First-principles data

## Ag2GaLa2Si (P3m1, no. 156)
optB88-vdW results
density of electronic states g(E) within roughly 0.2 eV on either side of the Fermi level: 0.698 states/eV per atom

## AlBP2 (R3m, no. 160), uniaxial strain ∥ [0001]: -1%
DFT (LDA) results
volume per atom: 15.5 A^3/atom

## Sr2Y (I4/mmm, no. 139)
DFT-PBEsol results
calculated band gap E_g: 0.00 eV

## AlBa2O6Ta (Fm-3m, no. 225), at 2 GPa
DFT (r2SCAN) results
total (electronic + ionic) dielectric constant: 22.7

## RbKZnSn (P21/m), +1.2% biaxial strain in the (001) plane
r²SCAN+D3(BJ)-ATM results
volume per atom: 36.7 A^3/atom

## AlCuInLiSTe3 (P1, no. 1)
DFT-PBEsol results
electron effective mass: 0.16 m₀

## chalcopyrite AgGaTe2
SOGGA results
ΔE_f: -0.19 eV atom⁻¹
lab value: formation enthalpy = -140.2 kJ/mol

## CaF4Ge (Amm2, no. 38)
DFT-PBEsol results
ΔE_f: -2.95 eV atom⁻¹

## Na2SbTe4Y (P2/m, no. 10)
DFT (r2SCAN) results
density ρ: 5.000 g/cc
mean nearest-neighbour distance: 3.128 Å
a-axis lattice constant: 7.695 Å
unit-cell parameter b: 4.417 Å
unit-cell edge length c: 7.914 Å
cell angle beta (conventional cell): 108.7 degrees

## Cu3InO2 (R-3m, no. 166), at 10 GPa
OFR2 results
density of electronic states g(E) within roughly 0.2 eV on either side of the Fermi level: 0.135 states/eV per atom

## InBPAs (Pmm2)
PET-MAD-S 1.6 (machine-learned potential) results
remark: without LO-TO splitting
highest-frequency Γ mode without LO–TO splitting: 619 1/cm

## Bi2O6Se (Ccce, no. 68)
DFT (r2SCAN) results
remark: doubtful
harmonic mean of the directional hole effective masses: 1.635 m₀

## CInTa2 (R3m, no. 160), constrained to the Hf2InC lattice
DFT (r2SCAN) results
remark: without LO-TO splitting
highest-frequency Γ mode without LO–TO splitting: 558 1/cm

## 2H-S2Ta, biaxially strained by +1.5% in the (0001) plane
rev-vdW-DF2 results
remark: without LO-TO splitting
highest-frequency Γ mode without LO–TO splitting: 396 1/cm
lab value: unstrained S2Ta (2H, P63/mmc): highest zone-centre phonon = 400 cm⁻¹ (Raman spectroscopy)

## GeHf2 (I4/mcm, no. 140), biaxially strained by -3% in the (001) plane
HISS results
remark: without LO-TO splitting
highest-frequency Γ mode without LO–TO splitting: 261 1/cm

## wurtzite AlN, uniaxial strain ∥ [0001]: +0.5%
DFT-PBEsol results
volume per atom: 10.5 A^3/atom
lab value: unstrained AlN (P63mc): volume = 10.43 Å³/atom (diffraction)